Simulation summary

SevenNet-l3i5 (machine-learned potential) gives In₂Ag₃Sb₂ (P-1, No. 2) (remark: doubtful: the cells may differ in a second way, such as a distortion that only some of them made, so their differences needn't come from the stated change) an average volume per atom of 24.9 Å³ per atom.
PBEsol predicts that Hf2VC3 (P-3m1) has an average volume per atom of 11.1 Å³ per atom.
PBEsol predicts that InZr₄Hf (P2/m, No. 10) has an average volume per atom of 21.7 Å³ per atom.
PBEsol predicts that Zn₂Pd₂SrBa (C2/m, No. 12) has an average volume per atom of 24.3 Å³ per atom.
PBEsol gives In8N2As4BiSb (Cm) an average volume per atom of 26.4 Å³ per atom.
SevenNet-0 (machine-learned potential) predicts that MgCa₄S₅ (Immm, No. 71) has an average volume per atom of 22.3 Å³ per atom.
r²SCAN gives Pd₂Ge₂SeS (P2₁, No. 4) an average volume per atom of 18.0 Å³ per atom.
r²SCAN predicts that In₃Al₅Cu₄Fe₂ (C2, No. 5) has an average volume per atom of 15.7 Å³ per atom.
Stillinger-Weber (force field) predicts that CdHg2Te3 (I-4m2) has an average volume per atom of 33.8 Å³ per atom.
PBEsol gives Al₂Ru₃CoNb₄ (C2, No. 5) an average volume per atom of 15.6 Å³ per atom.
r²SCAN gives PdLaSi (Fdd2, No. 43) an average volume per atom of 22.4 Å³ per atom.
vdW-DF-C09 predicts that B1 ZnO has an average volume per atom of 9.6 Å³ per atom. Experimentally, ZnO (P63mc) has a volume of 11.90 Å³/atom (293 K, diffraction).
PBEsol predicts that CrB-type SrGe has an average volume per atom of 27.9 Å³ per atom. In the lab, SrGe (Cmcm) shows a volume of 28.46 Å³/atom (diffraction).
r²SCAN predicts that antiperovskite Mn4N (Pm-3m) has an average volume per atom of 12.7 Å³ per atom. Experiment gives it a volume of 11.57 Å³/atom (diffraction).
PET-OMAD-S (machine-learned potential) gives Au₈Sc₃Hf₃ (Amm2, No. 38) an average volume per atom of 18.5 Å³ per atom.
PBEsol gives BiIrSc (F-43m, No. 216) an average volume per atom of 21.9 Å³ per atom.
PBEsol gives Rh₄MoZr₅ (P4/mmm, No. 123) an average volume per atom of 17.4 Å³ per atom.
r²SCAN predicts that Au₃PdLu (Cm, No. 8) has an average volume per atom of 18.0 Å³ per atom.
PBEsol predicts that V4MnAl (P4/mmm) has an average volume per atom of 12.8 Å³ per atom.
PBEsol gives Ti3Zn2N (P4132) an average volume per atom of 12.9 Å³ per atom.
r²SCAN predicts that Rh₅NiMnTa (Pmmm, No. 47) has an average volume per atom of 13.8 Å³ per atom.
r²SCAN predicts that Pt₄Pd₄Si (Cm, No. 8) has an average volume per atom of 14.8 Å³ per atom.
SevenNet-l3i5 (machine-learned potential) predicts that As₄Se₃O₄ (Amm2, No. 38) (remark: doubtful: it relaxed to a cell whose proportions differ from the given one's by over 8%) has an average volume per atom of 17.0 Å³ per atom.
r²SCAN predicts that InZnSc (P6₃mc, No. 186) has an average volume per atom of 20.1 Å³ per atom.
PBEsol gives RhFeAs₂ (Pmn2₁, No. 31) an average volume per atom of 14.1 Å³ per atom.
PBEsol gives Cu₂NiPd₃ (P4/mmm, No. 123) an average volume per atom of 12.9 Å³ per atom.
PBEsol gives double perovskite TaScBa₂O₆ (Fm-3m, No. 225) an average volume per atom of 13.8 Å³ per atom.
HSE06 predicts that InY₄S₃ (I4/mmm, No. 139) has an average volume per atom of 23.3 Å³ per atom.
SevenNet-0 (machine-learned potential) gives Al₆AuAg₇ (Amm2, No. 38) an average volume per atom of 16.9 Å³ per atom.
PBEsol gives Cu₂AsCl (P3m1, No. 156) an average volume per atom of 16.6 Å³ per atom.
rev-vdW-DF2 predicts that Sn₂Al₂Si₂O₁₁ (P-1, No. 2) has an average volume per atom of 14.3 Å³ per atom.
MACE-MPA-0 (machine-learned potential) predicts that GaAl₃Ni₃ (R-3m, No. 166) has an average volume per atom of 13.5 Å³ per atom.